Calculated properties

| Compound | Space group | Case | Method | Remark | Result | experimental value |
|---|---|---|---|---|---|---|
| LaAlTa2O8 | Cmmm | - | DFT-HSE06 | - | calculated minimum vertical band gap 4.233 eV | - |
| Cs2Sn2BrCl5 | Cm | - | TASK | - | calculated energy band gap 3.84 eV | - |
| Fr4Na4Te3Se | I4mm | +3% uniaxial strain along [110], other dimensions held | HISS | - | calculated minimum vertical band gap 2.706 eV; energy relative to the unstrained structure 3.218 meV per atom; σ_uniaxial (tensile > 0) 0.841 GPa | - |
| SrMg₂PtCd | I4mm | - | DFT-r2SCAN | - | electronic DOS in a window of about ±0.2 eV centered on the Fermi energy 0.472 states/eV per atom; directionally averaged bare plasma frequency 5.152 eV; unscreened plasma energy in the basal plane 5.132 eV; free-carrier plasma energy in the c direction 5.193 eV; ρ0λ averaged over transport directions 14.19 10⁻¹⁶ Ω m²; ρλ figure of merit for basal-plane transport 13.87 10⁻¹⁶ Ω m² | - |
| In₂Al₂N₃As | Cmm2 | - | DFT-r2SCAN | without LO-TO splitting | highest Γ-point phonon frequency 619 cm⁻¹ | - |
| La₂Cu₃Ge | Pmm2 | - | DFT-PBEsol | - | speed of sound (longitudinal, polycrystalline) 3.847 km/s; transverse acoustic velocity vT in polycrystalline form 1.716 km/s; ΘD (elastic) 209.7 K | - |
| Cr₆PdPtN₂ | Fm-3m | - | revTPSS | - | electronic DOS in a window of about ±0.4 eV centered on the Fermi energy 1.260 states/eV per atom | - |
| NiZrF₆ | Fm-3m | - | DFT-PBEsol | - | average volume per atom 15.8 Å3/atom | - |
| BeZnTe₂ | P-4m2 | - | SevenNet-0+D3(BJ) (machine-learned potential) | - | average volume per atom 24.8 Å3/atom | - |
| CaMgZn₂Al | I-4m2 | +1.5% (001) biaxial strain, out-of-plane dimension fixed | DFT-r2SCAN | - | lowest optical phonon frequency at Γ (imaginary shown as negative) 102.0 cm⁻¹ | - |
| BiSBr | P21/m | - | r²SCAN+rVV10 | - | calculated minimum vertical band gap 2.098 eV | BiSBr (Pnma): smallest direct gap 2.25 eV (nanostructure, optical absorption) |
| TiVCo₂Sb₂ | P-4m2 | - | PET-OMat-S (machine-learned potential) | without LO-TO splitting | highest Γ-point phonon frequency 267 cm⁻¹ | - |
| MgBeZnSe₃ | P3m1 | sheared by +1.2% between the [1-100] and [0001] axes | HISS | - | calculated minimum vertical band gap 3.666 eV | - |
| MgHg₃SeTe₃ | R3m | (0001)-plane biaxial strain: -1.6% | DFT-r2SCAN | - | lattice strain Δd/d0 of the (0001) planes 1.369 % | - |
| BeHgS₂ | P-4m2 | -1.5% [001] uniaxial strain | PBEsol on HSE06 bands+SOC | - | electron mobility (directional average, 300 K) 207.9 cm²/(V s); longitudinal electron mobility (parallel to stress, 300 K) 223.8 cm²/(V s); mean electron mobility transverse to the applied stress at room temperature 200.0 cm²/(V s); hole mobility μh at room temperature (averaged over directions) 33.03 cm²/(V s); μp (∥ stress, 300 K) 41.11 cm²/(V s); 300 K mobility of holes averaged over directions perpendicular to the stress 29.00 cm²/(V s) | - |
| Pb₂ScNbO₆ | R-3 | - | vdW-DF3-opt2 | without LO-TO splitting | highest Γ-point phonon frequency 780 cm⁻¹ | - |
| Co₂CuAl | Fmmm | - | DFT-r2SCAN | - | net magnetization 0.72 μ_B/atom | - |
| RbReCl₆ | R-3 | (10-10)-plane biaxial strain: -1% | PBEsol+SOC | - | electronic DOS in a window of about ±0.2 eV centered on the Fermi energy 0.520 states/eV per atom; highest spin magnetic moment among all atomic sites 1.377 μB; magnitude of the largest atomic orbital magnetic moment 0.321 μB | - |
| SiS | Cmc2₁ | +3% (010) biaxial strain, out-of-plane dimension fixed | HSE06+D3(BJ) | doubtful | calculated minimum vertical band gap 0.746 eV | - |
| Nb₂NiSi₂ | Immm | - | DFT-PBEsol | without LO-TO splitting | highest Γ-point phonon frequency 489 cm⁻¹ | - |
| Ca6SnSe2S6 | Fm-3m | - | mBEEF | - | E_form -1.94 eV atom⁻¹ | - |
| SrZnO₂ | R-3m | - | DFT-PBEsol | - | εs 7.0 | - |
| Mg4Cd2Te3S3 | P1 | - | DSH+SOC | - | calculated energy band gap 2.93 eV | - |
| IrSnTe | P21/c | -3% biaxial strain in the (001) plane | DFT-PBEsol | - | lowest optical phonon frequency at Γ (imaginary shown as negative) 67.67 cm⁻¹ | - |
| NbP | Cmcm | - | PET-OMat-S (machine-learned potential) | - | lowest optical phonon frequency at Γ (imaginary shown as negative) 120.0 cm⁻¹ | - |
| NaRbSeO₄ | I-4 | - | DFT (LDA) | - | calculated energy band gap 3.82 eV | - |
| TaPd₅ | Cmmm | - | GAM | - | average volume per atom 15.9 Å3/atom | - |
| Zn₄SnGeO₈ | C2/m | - | DFT-r2SCAN | - | mixing enthalpy with respect to Imma Zn₂GeO₄ and Imma Zn₂SnO₄ -2.358 meV per atom | - |
| AlB2N3 | P-4m2 | - | MS1 | - | calculated minimum vertical band gap 3.965 eV | - |
| Rb₂RuO₂Cl₄ | I4/mmm | - | MACE-MPA-0 (machine-learned potential) | without LO-TO splitting | highest Γ-point phonon frequency 892 cm⁻¹ | - |
| CdAl₄P₄S | R3m | - | DFT-HSE06 | - | calculated energy band gap 2.45 eV | - |
| AlBNP | Pmc2₁ | - | DFT-PBEsol | - | ΘD (elastic) 783.5 K | - |